Computed values

Within GGA-PBEsol, anti-Ruddlesden-Popper Ca4Sb2O (I4/mmm) (+1.6% biaxial strain in the (001) plane, other dimensions held) is found to have a mean nearest-neighbor separation of 2.676 angstrom, a minimum first-shell coordination distance d_min of Sb of 3.178 angstrom and a largest Sb–ligand distance in the first coordination shell of 3.364 angstrom.

Within PBE+D3(BJ), HfSSe (P3m1) (-1% biaxial strain in the (0001) plane) is found to have a lattice strain Δd/d_0 of the (0001) planes of 0.373 %.

A 2D slab of SbVC2 (-1.2% biaxial strain in its plane) was studied in GGA-PBE (remark: doubtful), where its electron affinity (EA) equals 5.3 eV.

Within GGA-PBEsol, ReO3-type tungstia (-0.8% uniaxial strain along [001]) is found to have a volume per atom of 14 Å³ per atom. Experimentally, unstrained WO3 (P21/c) has a volume of 13.24 Å³/atom (diffraction).

Sn7Si (Cm) (-0.75% biaxial strain in the (001) plane) was studied in GGA-PBEsol, where its calculated bandgap equals 0.0 eV.

Within r²SCAN, indium gallium aluminum phosphide (InGaAlP3) (P3m1) (-1% biaxial strain in the (0001) plane) is found to have an E(ε) − E(0) of 2.470 meV/atom and an average in-plane normal stress (+ tensile, − compressive) of -1.816 GPa.

ordered Mg0.5Zn0.5SnO3 (R3) was studied in GGA-PBE, where its formation energy equals -1.8 eV/atom.

Within rSCAN, the Ir-Pt compound Ir7Pt (Cmmm) (+1.2% biaxial strain in the (010) plane) is found to have a calculated bandgap of 0.0 eV.